Calculated properties

1. hexagonal Cr$_2$N, boron replacing nitrogen ($\mathrm{B_{N}}$) (site 1 of 2), 16.7% B substitution: PBEsol electronic density of states near the Fermi level (within about 0.4 eV) 1.082 states/eV per atom
2. vacancy-ordered double perovskite ZrRb$_2$Cl$_6$(111) surface, thickness t = 11.7 Å: r²SCAN theoretical lowest direct bandgap 4.110 eV
3. Al$_8$Ga$_6$Ba$_4$SiGe [No. 121]: r2SCAN+D3(BJ) theoretical band gap E$_g$ 0.00 eV
4. CuAg$_4$(001) surface [No. 15], thickness t = 9.2 Å: MEAM (force field) specific surface energy 0.80 J/m2
5. Ga$_5$AgCa$_6$(010) surface [No. 65], thickness t = 15.3 Å: r²SCAN (remark: doubtful: it includes the strain energy of another functional's geometry) specific surface energy 0.74 J/m2
6. LaRu2Ge2 [I4/mmm]: TM electronic density of states near the Fermi level (within about 0.2 eV) 0.461 states/eV per atom
7. ScHfPt4Si2 [Amm2], Ge substituting for Si (next to 3 Hf and 6 Pt), 25% Ge: PBEsol electronic density of states near the Fermi level (within about 0.4 eV) 0.344 states/eV per atom
8. tetragonal WO3 [P4/ncc], Al substituting for W, 1 in 8: r2SCAN+rVV10 total magnetic moment per cell 3 Bohr magnetons, largest on-site spin moment 1.187 Bohr magnetons
9. wurtz-stannite GaCd$_2$AgSe$_4$: r²SCAN theoretical largest gap near E$_F$ 0.964 eV, theoretical E$_{LUMO}$ − E$_{HOMO}$ 0.964 eV; vs lab value: band gap = 1.7 eV (293 K, optical absorption edge)
10. CsCuC2 [P42/mmc], neutral C vacancy, 32-atom cell, from the pure elements: LDA E$_f$ 3.91 eV
11. ordered Hf$_{0.5}$Zr$_{0.5}$N(010) surface [No. 59], thickness t = 6.8 Å: PBEsol electronic density of states near the Fermi level (within about 0.2 eV) 0.331 states/eV per atom
12. rock-salt HfN [No. 225], palladium replacing hafnium ($\mathrm{Pd_{Hf}}$), substituted fraction x = 1/16: optB86b-vdW (remark: doubtful: it includes the strain energy of another functional's geometry) substitution energy 4.33 eV
13. InY$_3$Zn$_2$Ge$_2$N$_8$ [No. 5]: HSE06 median energy of optical transitions 7.032 eV
14. TiV$_2$O$_5$ [No. 63]: HISS largest on-site spin moment 1.647 Bohr magnetons
15. PdCo$_3$Ti$_4$ [No. 166]: r²SCAN (remark: doubtful) ΔH$_f$ -0.41 eV per atom
16. AlGa$_2$As$_3$(100) surface [No. 5], thickness t = 12.0 Å: HSE06 valence band maximum below the vacuum level 5.49 eV